Simulation summary

At the GGA-PBE level, Ni3V2O8 in Cmce shows a lattice constant a of 5.922 Å, a lattice constant b of 11.477 Å and a lattice constant c of 8.259 Å. Experiment gives Ni3V2O8 (Cmce) a = 5.906, b = 11.38, c = 8.24 Å (diffraction, on the paper's own axes).
At the DD-r2SCANH with spin-orbit coupling level, γ-CuBr in F-43m (on the r2SCAN structure) shows a computed band gap of 2.63 eV. As measured, it has a band gap of 3.08 eV (γ, cubic, direct, at low temperature).
According to r2SCAN0, calcite-type FeBO3 in R-3c has a lattice constant a of 4.599 Å and a lattice constant c of 14.431 Å. When FeBO3 (R-3c) is measured, a = 4.626, c = 14.493 Å (rhombohedral calcite structure, single crystal).
According to r2SCAN+D4, perovskite KZnF3 in Pm-3m has an isotropic shear modulus of 40.5 GPa, an isotropic Young's modulus of 105 GPa, an isotropic Poisson's ratio of 0.296, an elastic constant C11 of 148 GPa, an elastic constant C12 of 55.2 GPa and an elastic constant C13 of 55.2 GPa. As measured, it has a shear modulus of 39.2 GPa (Voigt average of measured elastic constants), a Poisson's ratio of 0.289 (cubic perovskite, 295 K, Hill average of measured single-crystal elastic constants, ultrasonic pulse), a C11 of 134.5 GPa and a C12 of 52.7 GPa.
At the RPBE level, PdPb2 in I4/mcm shows a lattice constant a of 7.096 Å and a lattice constant c of 6.023 Å. Experiment gives PdPb2 (I4/mcm) a = 6.863, c = 5.84 Å (powder XRD).
According to revPBE+D3, C15 HfV2 has an energy of formation of 0.10 eV per atom.
According to r2SCAN+rVV10, Th7Rh3 in P63mc has a net moment of 0.00 μB per atom.
According to BEEF-vdW, zircon-type LuPO4 has an energy of formation of -2.98 eV per atom. In experiments on LuPO4 (I41/amd), the formation enthalpy is -1956 kJ/mol (powder, 298.15 K, oxide-melt solution calorimetry).
At the r2SCAN0 level, rock-salt CaSe in Fm-3m shows an isotropic shear modulus of 37.0 GPa, an isotropic Young's modulus of 90.1 GPa, an isotropic Poisson's ratio of 0.216, an elastic constant C11 of 118 GPa, an elastic constant C12 of 20.2 GPa and an elastic constant C13 of 20.2 GPa.
At the vdW-DF-cx level, yttrium aluminum garnet (Y3Al5O12) shows a longitudinal speed of sound of 8.45 km/s, a transverse speed of sound of 4.88 km/s and a Debye temperature of 728 K. As measured, it has a longitudinal speed of sound of 8.56 km/s (garnet), a transverse speed of sound of 4.94 km/s (garnet, 298 K, zero-pressure intercept of fit to high-pressure data, sideband fluorescence) and a Debye temperature of 754 K (cubic, single crystal).
According to r2SCAN-L, zinc-blende GaN has a volume of 11.6 Å³ per atom. As measured, GaN (P63mc) has a volume of 11.52 Å³/atom (diffraction).
At the revTPSS level, rutile NiF2 in P42/mnm shows a volume of 11.2 Å³ per atom. Experimentally, it has a volume of 11.11 Å³/atom (diffraction).
At the RPBE level, Ni2ZrSn in Fm-3m shows a longitudinal speed of sound of 4.82 km/s, a transverse speed of sound of 2.28 km/s and a Debye temperature of 298 K. Measurements on it find a Debye temperature of 318 K (Heusler).
At the DFT-LDA level, cubic In2O3 shows a computed least direct gap of 1.17 eV. Experiment gives it a band gap of 2.7 eV (cubic bixbyite, single crystal, photoemission).
According to HSE06+D3, half-Heusler GdPdBi has an energy of formation of -1.17 eV per atom.
According to revPBE, BaCuSeF in P4/nmm has an energy of formation of -1.96 eV per atom.